DFT results

BeMgCd2TeSe3 (#8) | HSE06 | calculated energy gap: 2.12 eV
CrB-type ZrAl (#63) | HSE06 (remark: doubtful) | avg. Fermi velocity vF: 5.577 10⁵ m/s
lithium orthotantalate (Li3TaO4) (#12), -3% biaxial strain in the (001) plane, other dimensions held | DD-PBE0 | calculated direct band gap: 4.450 eV; vs measured: unstrained Li3TaO4 (alloy, Fm-3m): smallest direct gap 4.95 eV (diffuse reflectance)
Ru2Pt (#15) | r2SCAN | density: 15.64 g/cm³ | mean nearest-neighbour distance: 2.674 Å | a: 8.185 Å | unit-cell parameter b: 4.725 Å | c: 5.162 Å | lattice angle β of the conventional cell: 122.3 degrees
AlGa2PAs2 (I-4m2), +3% uniaxial strain along [100] | SG4 (remark: doubtful) | relative permittivity εr (electronic contribution, averaged over directions): 11.64 | long-wavelength refractive index n∞ averaged over polarisation directions: 3.412
ZnAgAsO4 (#63) | PBEsol (remark: doubtful) | harmonic mean of the directional hole effective masses: 1.399 m₀
MgAgInSe3 (Cm) | TASK (remark: doubtful) | harmonic mean of the directional hole effective masses: 0.929 m₀
Ba5In (P4/mmm), -1.2% biaxial strain in the (100) plane | r2SCAN | electronic DOS in a window of about ±0.2 eV centered on the Fermi energy: 1.429 states/eV per atom | strain energy Es: 1.344 meV per atom | direction-averaged in-plane stress σip (positive for tension): -0.303 GPa
SnSi6C (Pm), -0.75% biaxial strain in the (100) plane | WC | mean atomic volume: 18.2 Å³ per atom
PtTeBr2 (#11) | rev-vdW-DF2 | ΔEf: -0.47 eV atom⁻¹
zinc silicate-III (#62), -1% biaxial strain in the (010) plane | r2SCAN | maximum distance from O to its first-shell neighbors: 1.632 Å | out-of-plane strain ε⊥ for the (010) orientation: 0.929 %
FrAgF5 (C2/m), +2% biaxial strain in the (010) plane | PBEsol | lowest zone-centre optic mode frequency (negative when imaginary): 27.83 1/cm
Sr4MgTe5 (#166) | PBEsol | bulk modulus: 38 GPa
ordered Ca2SnSe3.5S0.5 (#6) | r2SCAN (remark: doubtful) | harmonic mean of the directional hole effective masses: 0.591 m₀
Fr2LiTl3Cl6 (#38) | PBEsol | CBM effective mass: 0.55 m₀
Cu3Ni3Sn2 (#69) | PBEsol | mean atomic volume: 13.0 Å³ per atom
TiRuRhGe (#216), on the lattice of MnRuRhGe | HSE12 (remark: without LO-TO splitting) | maximum zone-center phonon frequency (no LO-TO splitting): 259 1/cm
PbWF6 (Fm-3m), on the lattice of CaWF6 | PET-MAD-S 1.6 (machine-learned potential) (remark: without LO-TO splitting) | maximum zone-center phonon frequency (no LO-TO splitting): 733 1/cm
antifluorite magnesium silicide, at 6 GPa | r2SCAN | mean atomic volume: 19.4 Å³ per atom; vs measured: Mg2Si (Fm-3m) at ambient pressure: volume 21.22 Å³/atom (diffraction)
TeBr3 (Cm), at 0.5 GPa | r2SCAN+D4 | mean atomic volume: 33.2 Å³ per atom
LiIn4F5 (#87) | r2SCAN (remark: without LO-TO splitting) | maximum zone-center phonon frequency (no LO-TO splitting): 367 1/cm
ordered SrGa1.5Al0.5 (#187) | MACE-MPA-0 (machine-learned potential) | mean atomic volume: 26.4 Å³ per atom
ordered ZrS1.5Se0.5 (#6) | rVV10 (remark: without LO-TO splitting) | maximum zone-center phonon frequency (no LO-TO splitting): 308 1/cm
TlMnF6 (#148) | PBEsol | ΔEf: -2.10 eV atom⁻¹